Calculated properties

Crystal	Symmetry	Functional	Result	measured
chalcopyrite CuGaTe2	I-42d	DFT-r2SCAN	calculated E<sub>g</sub>^dir 0.71 eV	band gap 1.2 eV
RbLuBeF6	P21/m	DFT-HSE06	calculated E<sub>g</sub>^dir 9.68 eV; calculated band-gap energy (incl. SOC) 9.61 eV; mass density 5.15 g/cm^3; signed distance to the hull of all other phases (positive above) -13 meV per atom	-